When MgO (phase not stated) is measured, the formation enthalpy is -146.1 kcal/mol (291 K, possibly amorphous, state uncertain).
Task: estimate the LDA result for h-MgO in P6$_3$/mmc (started as wurtzite).
Answer: formation energy -3.05 eV/atom

Q: What does PBE give for Bi$_2$GeSe$_2$Te$_2$ in Imm2 (remark: doubtful: so small a gap may close between the k-points)?
A: The calculated bandgap is 0.03 eV.

Experiment gives NbO4Sc (monoclinic wolframite-type, P2/c) a band gap of 4.8 eV (powder, UV-vis diffuse reflectance).
Q: What does GW (G0W0@PBE) give for NbO$_4$Sc in P$\bar{4}$m2?
A: The calculated minimum direct band gap is 3.210 eV.

Task: estimate the PBEsol result for HfO$_4$Si$_4$Zr$_3$ in I4mm.
Answer: volume 12.9 Å3/atom

Task: estimate the PBEsol result for CaF2-type CoSi$_2$ (remark: without LO-TO splitting).
Answer: highest optical phonon frequency at Γ 343 1/cm

Q: What does PBE give for cubic BaO$_3$Ti (-3% biaxial strain in the (110) plane)?
A: The strain energy per atom is 27.75 meV atom⁻¹ and the mean in-plane stress (negative in compression) is -12.05 GPa.

Q: What does PBEsol give for MnSSeZn in Cm?
A: The largest atomic spin magnetic moment is 4.130 μB.

Q: What does PBE give for ordered Sn$_{0.2}$Si$_{0.8}$C in I$\bar{4}$m2?
A: The G$_{Hill}$ is 154.0 GPa, the Young's modulus (Voigt–Reuss–Hill average) is 364.3 GPa, the c$_{11}$ is 433.8 GPa, the c$_{12}$ is 24.08 GPa and the c$_{13}$ is 118.9 GPa.

Task: estimate the PBE result for PbS$_2$Sn in R3m.
Answer: electron effective mass 0.40 m0

Q: What does PBEsol give for Ge$_3$NiPd$_5$ in Amm2 (-1.6% biaxial strain in the (001) plane)?
A: The density of states N(E) averaged over approximately E$_F$ ± 0.2 eV is 0.232 states/eV per atom, the strain energy per atom is 4.223 meV atom⁻¹ and the mean in-plane stress (negative in compression) is -2.965 GPa.

Task: estimate the PBE result for Zn6WTeN8 in Pm (-2.4% uniaxial strain along [001]).
Answer: calculated minimum direct band gap 1.448 eV

Measurements on unstrained CoGe (Ni3Sn4 type, C2/m) find a density of 8.24 g/cm³ (pycnometric).
Q: What does PBEsol give for CoGe in R-3m (-0.5% biaxial strain in the (11-20) plane)?
A: The unit-cell edge length c is 10.91 angstrom, the ρ is 8.893 g/cm^3, the mean distance to the closest neighbouring atom is 2.425 angstrom, the minimum distance from Ge to its nearest neighbors is 2.425 angstrom, the distance from Ge to its farthest first-shell neighbor is 2.434 angstrom and the ε$_{zz}$ (z normal to the (11$\bar{2}$0) plane) is 0.618 %.

Task: estimate the r2SCAN result for WTiO4 in Pmn21.
Answer: volume 10.8 Å3/atom

When unstrained NbPd3 (I4/mmm) is measured, the volume is 14.90 Å³/atom (diffraction).
Q: What does r2SCAN give for D022 NbPd$_3$ in I4/mmm (-2.4% biaxial strain in the (100) plane)?
A: The volume is 15.0 Å3/atom.

Q: What does r2SCAN give for Ge$_4$SiSn in P3m1?
A: The lowest ω$_{opt}$(Γ) (< 0 if imaginary) is 49.42 1/cm.

Task: estimate the LDA result for Ba$_2$O$_9$SrTi$_3$ in Pm (+1.6% biaxial strain in the (001) plane) (remark: doubtful).
Answer: hole effective mass (harmonic mean over directions) 1.232 m0

Experimentally, V (Im-3m) has a density of 6.1 g/cm³ (293 K) and a = 3.039 Å (bcc, 298 K).
Task: estimate the PBEsol result for bcc V.
Answer: ρ 6.525 g/cm^3, mean distance to the closest neighbouring atom 2.563 angstrom, lattice constant a 2.960 angstrom and avg. NN distance at the V site (8 neighbors) 2.563 angstrom

Task: estimate the PW91 result for Sn3SiC4 in P-43m (+1% biaxial strain in the (001) plane) (remark: doubtful: the k-points may have missed a band edge, or a crossing of bands).
Answer: electron effective mass 0.39 m0

Q: What does r2SCAN+rVV10 give for VNbCB in R3m (+1% uniaxial strain along [0001])?
A: The density of states N(E) averaged over approximately E$_F$ ± 0.2 eV is 0.460 states/eV per atom, the mean magnitude of the group velocity on the Fermi surface is 3.907 10⁵ m/s, the strain energy per atom is 1.173 meV atom⁻¹ and the applied uniaxial stress (σ > 0 for tension) is 3.799 GPa.

Task: estimate the GFN1-xTB (tight binding) result for Si$_2$Sn in P3m1.
Answer: G$_{Hill}$ 30.25 GPa, Young's modulus (Voigt–Reuss–Hill average) 78.86 GPa, c$_{11}$ 107.9 GPa, c$_{12}$ 42.59 GPa, c$_{13}$ 42.29 GPa and c$_{33}$ 135.1 GPa

Q: What does PBE give for InGa2Al3P6 in P31m (remark: without LO-TO splitting)?
A: The highest optical phonon frequency at Γ is 411 1/cm.

Q: What does PBE give for Al$_2$O$_6$ScTi in R3 (remark: doubtful: it includes the strain energy of another functional's geometry)?
A: The formation energy is -3.14 eV/atom.

Task: estimate the PW91 result for CuLiNa$_2$Se$_2$ in P$\bar{6}$m2 (+1% biaxial strain in the (0001) plane).
Answer: volume 21.0 Å3/atom

Q: What does PBEsol give for C$_7$HfTa$_6$ in Immm?
A: The density of states N(E) averaged over approximately E$_F$ ± 0.4 eV is 0.299 states/eV per atom.

Q: What does r2SCAN give for Al$_2$BiLaO$_6$ in P4$_2$/mcm (at 4 GPa)?
A: The calculated minimum direct band gap is 3.567 eV.

Q: What does r2SCAN give for Cl$_3$CsTl in Fm$\bar{3}$m (-1% biaxial strain in the (001) plane)?
A: The calculated minimum direct band gap is 1.731 eV.

Q: What does PBE give for AlNbO$_4$ in Cmmm (+2% biaxial strain in the (001) plane, other dimensions held)?
A: The electron effective mass is 0.83 m0.

Task: estimate the SevenNet-0 (machine-learned potential) result for EuSrNF in R3m.
Answer: lowest ω$_{opt}$(Γ) (< 0 if imaginary) 84.34 1/cm

Task: estimate the PET-OMat-S (machine-learned potential) result for I$_3$NaPb in Pm$\bar{3}$m.
Answer: G$_{Hill}$ 5.40 GPa, Young's modulus (Voigt–Reuss–Hill average) 14.55 GPa, c$_{11}$ 37.57 GPa, c$_{12}$ 4.99 GPa, c$_{44}$ 2.00 GPa and Poisson's ratio (Hill) 0.347

Q: What does PBE give for MnNiPdPt in Pmmm?
A: The formation energy is -0.24 eV/atom.

Q: What does LDA give for O$_6$Pb$_2$TiZr in Pmm2?
A: The calculated bandgap is 2.33 eV.

Q: What does LAK give for SrGe2O5 in P-1 (remark: doubtful)?
A: The hole effective mass (harmonic mean over directions) is 2.857 m0.